First-principles data

compound, symmetry, case, method, result, lab value
BaCaZnS₃, Cmcm, -, DFT (LDA), calculated min. direct gap 2.130 eV, -
In₄BAs₃Sb₂, Cm, (001)-plane biaxial strain: -1%, DFT-HSE06, calculated min. direct gap 0.247 eV, -
K₃Tl₂Br₅, I4/mmm, -, HSEsol, calculated min. direct gap 3.315 eV, -
MgSb₂O₆ (magnesium antimonate), P-42₁m, same cell size and shape as MgBi₂O₆, B1WC, calculated min. direct gap 1.060 eV, "unstrained MgSb2O6 (P42/mnm): band gap 4.05 eV (powder, UV-vis diffuse reflectance)"
BeZnSeTe, Pmm2, -, DFT-HSE06, calculated min. direct gap 2.338 eV, -
Sr₂FeCuO₄, C2/m, at 1.5 gigapascals, DFT-HSE06, calculated min. direct gap 2.685 eV; largest on-site spin moment 2.643 μ_B, -
Al2NbVO8, Pmma, -1.2% biaxial strain in the (001) plane, DFT-HSE06, calculated min. direct gap 4.625 eV; energy difference ΔE with respect to the unstrained lattice 1.215 meV atom⁻¹; average in-plane stress (tensile positive) -1.382 GPa, -
Rb2ZnF2I2, I4/mmm, -, DFT-HSE06, calculated min. direct gap 3.897 eV, -
CH₂ClI, Pna2₁, -, TASK, calculated min. direct gap 4.458 eV, -
dry ice (carbon dioxide), -, at 1.5 gigapascals, HSEsol, calculated min. direct gap 8.628 eV, -
BaCu2O2, I41/amd, +2% uniaxial strain along [001], DFT-HSE06, calculated min. direct gap 2.894 eV; energy difference ΔE with respect to the unstrained lattice 1.844 meV atom⁻¹; longitudinal stress in uniaxial tension (+) or compression (−) 1.719 GPa, -
Ba₃PbW₂O₆F₈, P1, same cell size and shape as Ba₃CaW₂O₆F₈, DFT-HSE06, calculated min. direct gap 4.781 eV, -
LaGaN₂, P3₁21, -3.6% [0001] uniaxial strain, PBEsol+D3, calculated min. direct gap 2.809 eV, -
SbS2, C2/m, "+3% biaxial strain in the (001) plane, other dimensions held", GW (G₀W₀@r²SCAN), calculated min. direct gap 1.876 eV, -
K2In2S3Te, C2, +1% biaxial strain in the (010) plane, MGGAC, calculated min. direct gap 2.979 eV, -
Bi2Ge3O9, P63/m, -, rev-vdW-DF2, calculated min. direct gap 2.920 eV, -
Mg₂AsN₃, Cmc2₁, +1.12% shear deformation between [100] and [001], DFT-HSE06, calculated min. direct gap 4.277 eV; median ħω of optical transitions 9.713 eV; energy difference ΔE with respect to the unstrained lattice 0.413 meV atom⁻¹; shear stress component 0.991 GPa, -
Cu2CdSiS3Te, Cm, -, DFT-HSE06, calculated min. direct gap 1.854 eV; hole eff. mass (directional harmonic avg.) 0.723 m_e, -
Ag₂YGaGeO₆, C2, at 6 gigapascals, DFT-HSE06, calculated min. direct gap 3.009 eV; hole eff. mass (directional harmonic avg.) 1.926 m_e, -
CrInO₄, P-3m1, -, SCAN, calculated min. direct gap 2.683 eV, -
ordered Mg₀.₄Zn₀.₆Te, Imm2, -, DFT-HSE06, calculated min. direct gap 2.489 eV, -
SnGeSi₂O₈, Pm, same cell size and shape as TiGeSi₂O₈, mTASK, calculated min. direct gap 4.734 eV, -
K2Ti4O9, C2/m, at 16 GPa, DFT-HSE06, calculated min. direct gap 5.047 eV, K2Ti4O9 (C2/m) at ambient pressure: band gap 3.54 eV (optical absorption edge)
CsUO₃Br, P2₁/m, +2% [010] uniaxial strain, DD-r²SCANH, calculated min. direct gap 4.923 eV, -